formula  space group  case  experiment  theory  remark  result
ThSi2-type yttrium disilicide  -  Cd(Y), on 1 of 18 sublattice sites  -  HISS  -  DOS within ~0.4 eV of EF 0.342 states/eV per atom
LaPtSb  P63mc  -  -  HSEsol  -  DOS within ~0.4 eV of EF 0.255 states/eV per atom
NiAg₇  Fmmm, orthorhombic  -  -  DFT (r2SCAN)  -  DOS within ~0.4 eV of EF 0.401 states/eV per atom
hexagonal Laves phase ZrV₂  -  -  -  r²SCAN+D3(BJ)+SOC  -  DOS within ~0.4 eV of EF 1.568 states/eV per atom
shandite-type Ni₃In₂Se₂  -  Fe(Ni), on 1 of 12 sublattice sites  -  r²SCAN+rVV10  -  DOS within ~0.4 eV of EF 0.425 states/eV per atom; spin polarisation in the vicinity of the Fermi level -11.17 %; net spin magnetic moment per cell 4.767 Bohr magnetons; maximum spin magnetic moment on a single atom 2.718 Bohr magnetons
PtBiSe  P213  Sb substituting for Bi, 1 in 8  -  vdW-DF-cx  -  DOS within ~0.4 eV of EF 0.432 states/eV per atom
Y₄Ni₃RuGa  Cm, monoclinic  -  -  DFT (PBEsol)  -  DOS within ~0.4 eV of EF 0.739 states/eV per atom; mixing energy relative to Y₄Ni₄Ga and Y₄Ru₄Ga in the C2/m structure -20.02 meV per atom
Sc₂CrIr₅B₂  P4/mbm, tetragonal  -  -  DFT (PBEsol)  -  DOS within ~0.4 eV of EF 0.506 states/eV per atom; spin polarisation in the vicinity of the Fermi level 59.78 %; maximum spin magnetic moment on a single atom 2.299 Bohr magnetons
La₂ScIr₄Sb₃  C222, orthorhombic  -  -  optB88-vdW  -  DOS within ~0.4 eV of EF 0.636 states/eV per atom
YAg₅  F4̄3m, cubic  -  -  r²SCAN+SOC  -  DOS within ~0.4 eV of EF 0.479 states/eV per atom
TaNi₂  Fmmm, orthorhombic  -  -  DFT (LDA)  -  DOS within ~0.4 eV of EF 0.504 states/eV per atom
Ca₃GaN  Pm3̄m, cubic  P(N), on 1 of 7 sublattice sites  -  r²SCAN+D3(BJ)  doubtful: the average over energy may be far from the value at the Fermi level itself, and can even change the other way  DOS within ~0.4 eV of EF 0.638 states/eV per atom
InAu2Sb  P-6m2  -  -  DFT (r2SCAN)  -  DOS within ~0.4 eV of EF 0.341 states/eV per atom
VPd₅As  P4/mmm, tetragonal  neutral Va(As), simulation box of 28 atoms  -  DFT (PBEsol)  -  DOS within ~0.4 eV of EF 0.696 states/eV per atom; spin polarisation in the vicinity of the Fermi level 63.23 %; net spin magnetic moment per cell 4.71 Bohr magnetons; maximum spin magnetic moment on a single atom 1.266 Bohr magnetons
Sc₆PdSi₂  P31m, trigonal  -  -  hybrid DFT (HSE06)  doubtful: the cell's symmetry or starting geometry may have kept it from a lower structure  DOS within ~0.4 eV of EF 0.894 states/eV per atom
MgNiP  P6₃/mmc, hexagonal  Te(P), on 1 of 8 sublattice sites  -  hybrid DFT (HSE06)  -  DOS within ~0.4 eV of EF 0.349 states/eV per atom
AgCu₃Al₆  P3m1, trigonal  -  -  TM  -  DOS within ~0.4 eV of EF 0.283 states/eV per atom
YZnIn₆  P4/mmm, tetragonal  Pb(In) (site 1 of 2), on 1 of 24 sublattice sites  -  DFT (r2SCAN)  -  DOS within ~0.4 eV of EF 0.456 states/eV per atom
FeV2O4  Fd-3m  Cd substituting for V, 1 in 8  -  DFT (r2SCAN)  -  DOS within ~0.4 eV of EF 0.473 states/eV per atom; spin polarisation in the vicinity of the Fermi level -100 %; net spin magnetic moment per cell 3 Bohr magnetons; maximum spin magnetic moment on a single atom 3.623 Bohr magnetons
Hf3GeCN  P-3m1  O substituting for N, 12.5% O  -  r²SCAN+SOC  -  DOS within ~0.4 eV of EF 0.309 states/eV per atom
Sc₂FeRh₅B₂  P4/mbm, tetragonal  Co(Rh) (14-fold site), on 1 of 20 sublattice sites  -  DFT (r2SCAN)  -  DOS within ~0.4 eV of EF 0.331 states/eV per atom; spin polarisation in the vicinity of the Fermi level -11.02 %; net spin magnetic moment per cell 18.67 Bohr magnetons; maximum spin magnetic moment on a single atom 3.388 Bohr magnetons
In3Au4Sb3Bi2  Cm  Sn substituting for Bi (next to 4 Au and 6 Sb), 1 in 6  -  DFT (PBEsol)  -  DOS within ~0.4 eV of EF 0.380 states/eV per atom
Ta₂RuSi₂  C2/m, monoclinic  Zr(Ta) (10-fold site), on 1 of 12 sublattice sites  -  r²SCAN+rVV10  -  DOS within ~0.4 eV of EF 0.442 states/eV per atom
Sr2Pd3AgBi4  P-4m2  -  -  HSEsol  -  DOS within ~0.4 eV of EF 0.378 states/eV per atom
Fe3Co2PtNi6  Pmm2  neutral Ni-on-Fe antisite (next to 2 Co and 10 Ni), 48-atom cell  -  DFT (PBEsol)  -  DOS within ~0.4 eV of EF 0.885 states/eV per atom; spin polarisation in the vicinity of the Fermi level -47.34 %; net spin magnetic moment per cell 60.06 Bohr magnetons; maximum spin magnetic moment on a single atom 2.817 Bohr magnetons
TaW₃S₆Se₂  Pmm2, orthorhombic  -  -  r²SCAN+D3(BJ)  -  DOS within ~0.4 eV of EF 0.205 states/eV per atom
La₂IrRhP₂O₂  P4̄m2, tetragonal  neutral Vac(O) (site 2 of 2), simulation box of 32 atoms  -  hybrid DFT (HSE06)  -  DOS within ~0.4 eV of EF 0.339 states/eV per atom
manganese aluminium boride MAB phase  -  -  ordered moment 0.71 μB (for Mn, at 1.6 K, by neutron diffraction)  DFT (LDA)  -  DOS within ~0.4 eV of EF 0.648 states/eV per atom; spin polarisation in the vicinity of the Fermi level 9.83 %; maximum spin magnetic moment on a single atom 0.271 Bohr magnetons
WRh₂Al  P4/mmm, tetragonal  -  -  hybrid DFT (HSE06)  -  DOS within ~0.4 eV of EF 0.210 states/eV per atom; arithmetic mean of the Voigt and Reuss shear moduli 161.0 GPa; E_Hill 403.9 GPa; elastic constant C11 536.0 GPa; elastic constant C12 123.8 GPa; elastic constant C13 178.9 GPa
CaZn₂Sb₂  Amm2, orthorhombic  P(Sb) (8-fold site), on 1 of 12 sublattice sites  -  DFT (r2SCAN)  -  DOS within ~0.4 eV of EF 0.104 states/eV per atom
B2 W₀.₅Mo₀.₅  -  neutral Mo(W), simulation box of 32 atoms  -  DFT (PBEsol)  -  DOS within ~0.4 eV of EF 0.563 states/eV per atom
Hf2NbWC4  P-1  Mn substituting for Nb, 1 in 4  -  HISS  -  DOS within ~0.4 eV of EF 0.227 states/eV per atom; spin polarisation in the vicinity of the Fermi level 1.79 %; net spin magnetic moment per cell 4.081 Bohr magnetons; maximum spin magnetic moment on a single atom 3.881 Bohr magnetons